Computed values

compound  space group  system  theory  remark  result  experimental value
Ca2Zn11CuGe4  I4/mmm  -  PET-OMat-S (machine-learned potential)  -  B0 65 GPa  -
TiTaNb  I4mm  -  PET-OMAD-S (machine-learned potential)  -  elastic stiffness constant C44 9.09 GPa; νH 0.445; polycrystalline P-wave velocity 3.859 km/s; aggregate shear-wave velocity VS 1.211 km/s; θD from elastic constants 159.2 K  TiTaNb (alloy, Im-3m): Debye temperature = 222 K (calorimetric, T³ term of normal-state heat capacity)
CsGaCl3  P-1  (010)-oriented surface, d_slab = 13.3 Å  r2SCAN-L  doubtful: it includes the strain energy of another functional's geometry  γ_surf 0.13 J/m2  -
TiMoSn  I4/mmm  neutral Mo(Ti) center, 30-site supercell, all Δμ = 0 relative to the elemental phases  HSE06  doubtful: it includes the strain energy of another functional's geometry  defect formation energy 0.90 eV  -
NiAgAl2  P4/mmm  -  PBEsol  -  B0 134 GPa  -
ordered HgS0.25Se0.75  Pmm2  neutral V(Hg) center (next to 1 S and 3 Se), calculated in a cell of 32 atoms  HSE06  -  computed maximum gap around the Fermi energy 0.276 eV; computed HOMO-LUMO gap 0.000 eV  -
NbMo3Al2C2  P3m1  neutral Al(Mo) center (site 3 of 3), 32-site supercell, all Δμ = 0 relative to the elemental phases  vdW-DF3-opt1  doubtful: it includes the strain energy of another functional's geometry  defect formation energy 0.99 eV  -
SnS2  Fd-3m  -  LAK  -  formation energy from the elements -0.52 eV/atom  SnS2 (CdI2 type, P-3m1): formation enthalpy = -148 kJ/mol
PrIrGe  Pnma  -  PBEsol  -  unit-cell parameter a 7.329 Å; lattice constant b 4.374 Å; c lattice constant 7.029 Å; mass density 11.96 g/cm3; avg. NN distance rNN 2.674 Å; minimum atomic pair distance r_min 2.510 Å  -
Ca3Ag2Al9  C2/m  Hg(Al) center (8-fold site), 1 out of 18  HISS  -  D(E) averaged from about 0.4 eV below to about 0.4 eV above EF 0.195 states/eV per atom  -
Ti5C4O  R-3m  -  r2SCAN  -  D(E) averaged from about 0.4 eV below to about 0.4 eV above EF 0.368 states/eV per atom  -
TcCl3  C2/m  -  PBEsol+DMFT  -  long-time d-shell moment in the paramagnet (maximum over sites) 0.768 μB; largest unscreened (instantaneous) d-shell local moment 1.682 μB; effective mass enhancement 1.966  -